Simulation summary

Pt2GeSi, (100) film, about 7 Å thick ({110} on the underlying tetragonal axes) / LDA / electronic density of states near the Fermi level (within about 0.2 eV) 0.271 states/eV per atom
cubic Ni4LuY3Sb4 [P-43m] / HSE06 / calculated E_gap 0.46 eV
trigonal ZrHf2Se6 [P-3m1], P_Se (site 2 of 3), doped with 4.17% phosphorus / PBE+D3(BJ) / cell parameter a 3.723 Å / c-axis lattice parameter 17.98 Å / doped-site bond distance d_avg, averaged over the 3 nearest neighbours 2.555 Å / relative variation of the volume per atom -1.152 %
(111) cubic C surface [Fd-3m], H-terminated 10.3 Å slab / PBE / electron affinity (EA) 0.82 eV
rock salt TaC / WC / electronic density of states near the Fermi level (within about 0.4 eV) 0.319 states/eV per atom
trigonal Al3Ga2InN6 [P3m1], Ga_Al (q = 0) (site 3 of 3), 36-site supercell / HSE06@PBE / calculated largest spacing between adjacent energy levels near the Fermi level 2.390 eV / calculated energy gap between occupied and unoccupied states 2.390 eV
rhombohedral NbSe2 [R-3m] / LDA / cell volume per atom 21.1 Å^3/atom [experiment: NbSe2 (P-6m2): volume 22.24 Å³/atom (diffraction)]
(001) monoclinic GeSiO4 surface [P21], 21.4 Å thick layer / PBE / ionization energy 8.07 eV
(110) tetragonal NiPtK4H4 surface [P4/mmm], 8.5 Å thick layer / PBE / ionization energy 2.31 eV
(100) BCT-ZnO surface, 11.1 Å thick layer / WC (remark: doubtful: it includes the strain energy of another functional's geometry) / surface energy γ 0.84 J m⁻²
NiRuSi4 [P4/mmm] / r2SCAN (remark: doubtful: it includes the strain energy of another functional's geometry) / formation energy referenced to the Fm-3m phases of NiSi2 and RuSi2 -60.53 meV per atom
tetragonal Ti2PbSrO6 [I4mm], Hf_Ti, sublattice concentration 1/6 / HSE06 / calculated largest spacing between adjacent energy levels near the Fermi level 3.254 eV / calculated energy gap between occupied and unoccupied states 3.254 eV [experiment: Pb0.5Sr0.5TiO3 (alloy): optical gap 3.55 eV (film)]
(11-20) rhombohedral Al3Ni surface [R-3m], 5.7 Å thick layer / PBE / average nearest-neighbor distance 2.481 Å / geometric slab thickness excluding atomic radii 4.362 Å / minimum nearest-neighbour distance 2.336 Å
trigonal Al3As2Sb [P3m1], Sn_As (site 1 of 2), sublattice concentration 1/8 / PBE / substitutional energy 1.88 eV
blue gold (In2Au), (111) surface, 7.5 Å thick layer / PBE+D3(BJ) (remark: doubtful: it includes the strain energy of another functional's geometry) / surface energy γ 0.82 J m⁻²
rhombohedral Co2YLaO6 [R32] / r2SCAN / calculated E_gap 0.44 eV
delta-GaSe [P63mc], two-dimensional (2D) nanosheet, 2-layer / PBE+D4 / electron affinity (EA) 3.90 eV [experiment: GaSe (phase not stated): electron affinity 3.35 eV]
Cu3Al2 [C2/m], (100) surface, 3.5 Å film / PBE (remark: doubtful: it includes the strain energy of another functional's geometry) / surface energy γ 1.34 J m⁻²
monoclinic Ge3Si5 [Cm] / AM05 / directional harmonic mean hole mass ⟨1/m_h*⟩⁻¹ 0.160 m_0
Hg2STe [R3m], (11-20) surface, 8.7 Å film / PBE / electron affinity (EA) 4.37 eV
trigonal Cd4S3Se [P3m1], V_S (q = 0) (site 3 of 3), 32-atom cell, μ_i = μ_i(pure element) / PET-OMat-S (machine-learned potential) / formation enthalpy 2.71 eV
tetragonal Rb3CsBr2I2 [I4mm] / revPBE / average electron effective mass 0.34 m_0
tetragonal TiZn2O4, H_i (q = 0), 28-site supercell / HSE06 / calculated largest spacing between adjacent energy levels near the Fermi level 2.770 eV / calculated energy gap between occupied and unoccupied states 1.355 eV / net spin magnetic moment per cell 1 Bohr magnetons / highest spin moment of any atom 0.371 Bohr magnetons [experiment: undoped TiZn2O4 (cubic inverse spinel, Fd-3m): optical gap 3.56 eV (direct Tauc plot, phase assigned within multiphase powder, diffuse reflectance Tauc plot)]
trigonal AlInN2 [P3m1], V_In (q = 0) (site 1 of 3), 36-site supercell / r2SCAN / net spin magnetic moment per cell 3 Bohr magnetons
GeO2, (001) thin film, ca. 9 Å thick, outermost oxygen exchanged for sulfur / optB88-vdW / electron affinity (EA) 5.59 eV
karrooite (MgTi2O5) [Cmcm], (001) surface, 15.0 Å film / PBEsol / ionization energy 6.11 eV
hcp Ag, Si_Ag, sublattice concentration 1/36 / SCC-DFTB (tight binding) / electronic density of states near the Fermi level (within about 0.4 eV) 0.348 states/eV per atom
monoclinic Ti3WSi3Ge [Pm], V_Si (q = 0) (next to 4 Ge, 2 Si, 4 Ti and 2 W), 32-site supercell / r2SCAN / average outward displacement of the defect's nearest neighbors -0.076 Å / greatest distance moved by any host atom 0.415 Å
AlP, two-dimensional (2D) nanosheet / revPBE+D3(BJ) / ionization energy 5.28 eV
MnP, (100) thin film, ca. 8 Å thick, outermost phosphorus exchanged for arsenic / PBEsol / average nearest-neighbor distance 2.296 Å / thickness excluding van der Waals radii 7.614 Å / distance from a substituted site to the nearest host atom in the film 2.421 Å
hexagonal ReVS4 [P-6m2] / LDA / electronic density of states near the Fermi level (within about 0.4 eV) 0.716 states/eV per atom
Ba2FeTaO6 [P4/mmm], H substituting for O (next to 2 Fe), 4.17% H / LDA / cell parameter a 3.968 Å / c-axis lattice parameter 7.981 Å / doped-site bond distance d_avg, averaged over the 2 nearest neighbours 2.051 Å / relative variation of the volume per atom -0.051 %